1. cubic NaSrHgBi (No. 216): PBEsol volume 29.5 Å³/atom
2. cubic Zn₃CuS₄ (No. 215): SevenNet-0 (machine-learned potential) volume 19.8 Å³/atom
3. orthorhombic Ga₂InAs₃ (No. 36): r2SCAN density 5.395 g/cm³, mean distance to the nearest neighbour 2.480 Å, lattice constant a 4.092 Å, lattice constant b 21.35 Å, lattice constant c 6.749 Å, mean distance from the In site to its 4 nearest neighbours 2.616 Å
4. MnHfF6 (R-3): PBEsol magnetic moment 0.62 μB/atom
5. HfV2Se6 (C2/m), on the lattice of HfPt2Se6: HSE06 calculated band gap 0.00 eV
6. orthorhombic Nb₂RuIrO₈ (No. 44), biaxially strained by +1% in the (001) plane: r2SCAN longest distance from Nb to its first shell of neighbours 2.073 Å, strain normal to the (001) plane -1.066 %
7. rhombohedral perovskite LaCuO₃, biaxially strained by -0.5% in the (0001) plane: MACE-MPA-0 (machine-learned potential) volume 11.8 Å³/atom [experiment: unstrained LaCuO3 (R-3c): volume 11.54 Å³/atom (diffraction)]
8. orthorhombic MnBSbO (No. 26): PBEsol density of states within about 0.4 eV of the Fermi level 0.409 states/eV per atom, largest spin moment on one atom 3.397 μB
9. monoclinic ordered GaTe₀.₂₅S₀.₇₅ (No. 6), [100], [010] shear strain component = +3.38%: rev-vdW-DF2 hole mass (harmonic mean over directions) 0.338 m_e, energy relative to the unstrained cell 2.829 meV/atom, shear stress 1.107 GPa
10. tetragonal CrAg₅P (No. 123), fixed CrPd₅P cell: PBEsol+DMFT calculated band gap 0.00 eV
11. tetragonal Li₂MnGeSe₄ (No. 121): PET-OMat-S (machine-learned potential) formation energy -0.72 eV/atom
12. monoclinic C₆H₄Br₂O₂S (No. 7), biaxially strained by +2% in the (001) plane: PET-MAD-S 1.6+D3(BJ) (machine-learned potential) volume 14.1 Å³/atom
13. monoclinic BaCa₅O₆ (No. 12): PBEsol (remark: doubtful) hole mass (harmonic mean over directions) 1.214 m_e
14. cubic MgScIr₄ (No. 216): HSE06 formation energy -0.54 eV/atom
15. Mg2Zn2TeS3 (Cm): MACE-MPA-0 (machine-learned potential) volume 23.9 Å³/atom
16. monoclinic Sr₂PbH₈ (No. 12), fixed Sr₂SnH₈ cell: evGW0@r²SCAN calculated smallest direct gap 3.362 eV
17. monoclinic BaAuAg (No. 12): PBEsol (remark: doubtful) density 8.909 g/cm³
18. TlKIn2O2 (Cm), at 2 GPa: r2SCAN lattice constant a 12.02 Å, lattice constant b 3.389 Å, lattice constant c 6.377 Å, density 6.615 g/cm³, mean distance to the nearest neighbour 2.377 Å, shortest distance from Tl to its first shell of neighbours 2.833 Å
19. V2Co4PtGeSi4 (I4mm), at 7.5 GPa: PBEsol volume 11.2 Å³/atom
20. orthorhombic C₂Cl₄N₃P (No. 63), biaxially strained by +0.5% in the (001) plane: rVV10 (remark: doubtful) electron effective mass 3.69 m_e
21. monoclinic LaLu₂Ni₄Zn₂ (No. 12): PBEsol volume 17.1 Å³/atom
22. Lu3O4I (P4/mmm): SCAN hole mass (harmonic mean over directions) 1.169 m_e
23. rhombohedral Ca₂Co₃Cd (No. 166), ↑↑↓ spin order: r2SCAN (remark: doubtful) energy relative to the parallel start 224.3 meV per Co atom
24. tetragonal PuIr₂Si₂ (No. 129), uniaxially strained by +0.75% along [110]: PBEsol (remark: not the ground state) density of states within about 0.2 eV of the Fermi level 2.127 states/eV per atom, spin polarisation near the Fermi level 76.90 %, largest spin moment on one atom 4.765 μB, energy relative to the unstrained cell 0.541 meV/atom, uniaxial stress, positive in tension 1.363 GPa
25. orthorhombic Zr₂Sn (No. 62): r2SCAN density 7.460 g/cm³, mean distance to the nearest neighbour 3.006 Å, lattice constant a 5.995 Å, lattice constant b 4.849 Å, lattice constant c 9.224 Å, shortest distance from Sn to another atom 3.001 Å
26. tetragonal stannic oxide (No. 122): PBEsol bulk modulus 13 GPa [experiment: SnO2 (P42/mnm): bulk modulus 205 GPa]
27. cubic K₃WO₄F (No. 215): HSE06 (remark: doubtful) hole mass (harmonic mean over directions) 5.506 m_e
28. CsKNa2Cd4P4 (I4mm): LAK calculated smallest direct gap 0.932 eV
29. orthorhombic stannous bromide (No. 62): evGW0@PBEsol calculated smallest direct gap 3.587 eV [experiment: band gap 3.4 eV]
30. Co3AuSn2 (P-3m1), spins alternating (11-20) planes: PBEsol magnetic moment 0.00 μB/atom
31. monoclinic ZrTaSn₂Te₈ (No. 10): MS-B86bl density of states within about 0.4 eV of the Fermi level 0.447 states/eV per atom
32. orthorhombic NbWMo₂Rh₂ (No. 44): PBEsol lowest optical phonon at the zone centre (negative if imaginary) -58.99 cm⁻¹